Computed values

PBEsol predicts that tetragonal ScGeGaTe₄ (I4̄m2, tetragonal) has a density of 6.069 g/cm³, a mean distance to the nearest neighbour of 2.858 Å, a lattice constant a of 5.776 Å, a lattice constant c of 11.45 Å and a mean distance from the Ga site to its 6 nearest neighbours of 2.888 Å.
r2SCAN predicts that rock-salt ScN (P = 20 GPa) has a lattice constant a of 4.391 Å, a density of 4.625 g/cm³, a mean distance to the nearest neighbour of 2.196 Å, a shortest distance from N to its first shell of neighbours of 2.196 Å, a longest distance from N to its first shell of neighbours of 2.196 Å and a change in volume of -7.698 %. Experiment gives ScN (NaCl type, Fm-3m) at ambient pressure a density of 4.34 g/cm³ (298 K). Experiment gives ScN (rocksalt, Fm-3m) at ambient pressure a = 4.502 Å.
PBE predicts that orthorhombic FePd₂Pt (Pmmm, orthorhombic) (+1.6% uniaxial strain parallel to [010]) has a net magnetic moment of 0.99 μB/atom.
PBEsol predicts that tetragonal TaNb₂VO₁₀ (P4mm, tetragonal) has a lattice constant a of 5.155 Å, a lattice constant c of 9.400 Å, a density of 3.840 g/cm³ and a mean distance to the nearest neighbour of 1.851 Å.
PBEsol gives monoclinic ZnSnO₂ (Pm, monoclinic) (P = 16 GPa) a volume of 12.7 Å³/atom.
TPSS gives cubic perovskite BaZrO₃ a calculated band gap of 3.40 eV. Experiment gives BaZrO3 (Pm-3m) a band gap of 4.93 eV (powder, diffuse reflectance).
vdW-DF-cx predicts that CdZnSnO4 (Pmma) (+1.6% biaxial strain in the (001) plane) has a volume of 13.3 Å³/atom.
PBE+U predicts that hexagonal EuIr₉P₅ (P6₃/mmc, hexagonal) has a largest spin moment on one atom of 6.730 μB.
PBEsol gives 4H-GeC (P63mc) (-1% biaxial strain in the (0001) plane) a mean electron effective mass of 0.38 m_e.
LAK gives tetragonal Tl₂CsScF₆ (I4/m, tetragonal) (P = 4 GPa) (remark: doubtful) a hole mass (harmonic mean over directions) of 2.047 m_e.
PBE+U gives monoclinic Na₄Cr₃FeO₈ (C2, monoclinic) a volume of 10.8 Å³/atom.
PBE gives hexagonal CrB₂ (P6₃/mmc, hexagonal) (same cell size and shape as WB₂) a density of states within about 0.4 eV of the Fermi level of 0.551 states/eV per atom.
PBEsol gives orthorhombic ordered Sn₀.₅Si₀.₅C (Pmm2, orthorhombic) a density of 4.907 g/cm³, a mean distance to the nearest neighbour of 1.844 Å, a lattice constant a of 2.617 Å, a lattice constant b of 3.029 Å, a lattice constant c of 7.292 Å and a mean distance from the Sn site to its 2 nearest neighbours of 2.386 Å.
GFN1-xTB (tight binding) predicts that hexagonal ordered MoS₀.₅Se₁.₅ (P6̄m2, hexagonal) (remark: doubtful: it relaxed to a cell whose proportions differ from the given one's by over 8%) has a mean electron effective mass of 1.36 m_e.
rev-vdW-DF2 predicts that hexagonal InB₂N₃ (P6̄m2, hexagonal) has a volume of 11.7 Å³/atom.
PBEsol predicts that MgAl2O4 spinel (Fd-3m) has a formation energy of -3.10 eV/atom. In the lab, it shows a formation enthalpy of -2288 kJ/mol (spinel, 298 K).